Computed values

PBEsol run on Zn2SeTe (#6), -0.75% equibiaxial strain in (001) finished: volume = 25 Å3/atom
MACE-MPA-0 (machine-learned potential) run on defect chalcopyrite HgGa2S4 (I-4), +1.5% biaxial strain in the (001) plane finished: volume = 24 Å3/atom; vs measured: unstrained HgGa2S4 (I-4): volume 22.21 Å³/atom (diffraction)
LAK run on Au2P3 (C2/m) finished: volume = 20 Å3/atom; vs measured: volume 18.77 Å³/atom (diffraction)
r2SCAN run on Si3Ge5 (#25), +1.5% equibiaxial strain in (100) finished: volume = 22 Å3/atom
PBE run on MoW2Nb (#12), C2/m configuration, 67% heteroatomic pairs finished: volume = 16 Å3/atom
r2SCAN run on white tin (Sn), under 3 GPa pressure finished: volume = 26 Å3/atom; vs measured: Sn (I41/amd) at ambient pressure: volume 27.05 Å³/atom (diffraction)
r2SCAN run on CuAu-ordered GaInSb2 finished: volume = 32 Å3/atom
PBEsol run on GaInCu2Se4 (#82) finished: volume = 23 Å3/atom
PET-MAD-S 1.6 (machine-learned potential) run on NbTiHfN3 (#156), -1.6% equibiaxial strain in (0001) finished: volume = 11 Å3/atom
PET-OMat-S+D3(BJ) (machine-learned potential) run on 2H-WSe2, -3.6% equibiaxial strain in (0001) finished: volume = 19 Å3/atom; vs measured: unstrained WSe2 (P63/mmc): volume 20.26 Å³/atom (diffraction)
PBEsol run on SnTiCaSrO6 (#47), under 5 GPa pressure finished: volume = 12 Å3/atom
PBEsol run on GaCsOSe (#25) finished: volume = 25 Å3/atom
PET-OMat-S (machine-learned potential) run on Au2SnPr2 (#127) finished: volume = 26 Å3/atom
r2SCAN run on AlGaAs2 (#156) finished: volume = 23 Å3/atom
r2SCAN run on TiHf2GeO8 (#8), +1% equibiaxial strain in (001) finished: volume = 13 Å3/atom
r2SCAN run on Ge2STe (P4/mmm) finished: volume = 23 Å3/atom
LDA run on InAlN2 (#123), under 3 GPa pressure finished: volume = 10 Å3/atom
PBE+U run on VSbO2F2 (#15) finished: volume = 14 Å3/atom
LDA run on Ba2F2ClI (#99), uniaxial strain ∥ [110]: -0.5% finished: volume = 24 Å3/atom
MACE-MPA-0 (machine-learned potential) run on Pb3Sr (#221) finished: volume = 32 Å3/atom; vs measured: Pb3Sr (P4/mmm): volume 30.84 Å³/atom (diffraction)
PBE run on PdTiSi2 (#11), -1.6% equibiaxial strain in (100) finished: volume = 15 Å3/atom
r2SCAN run on Zn3CdSe2Te2 (#6), under 0.5 GPa pressure finished: volume = 27 Å3/atom
GFN1-xTB (tight binding) run on Ga4AlP5 (Cm), +2% biaxial strain in the (001) plane finished: volume = 23 Å3/atom
PBEsol run on Sn2AuCu2Ag (#107) finished: volume = 18 Å3/atom
PBE+D3(BJ) run on BiSbTe (#156) finished: volume = 32 Å3/atom
revPBE run on NbCrS4 (#65), NM calculation finished: volume = 19 Å3/atom
r2SCAN run on HgCd5S5Se (#157) finished: volume = 26 Å3/atom
PBE run on SnSi2CGe2 (P3m1) finished: volume = 20 Å3/atom
PET-OMat-S (machine-learned potential) run on VHfO4 (#115) finished: volume = 10 Å3/atom
PET-MAD-S 1.6 (machine-learned potential) run on LiMg (P4/mmm) (remark: doubtful) finished: volume = 20 Å3/atom
PBE run on Al4Cu (#12), under 10 GPa pressure finished: volume = 14 Å3/atom
PBEsol run on Co9Mo (#187), -1.6% equibiaxial strain in (0001) finished: volume = 11 Å3/atom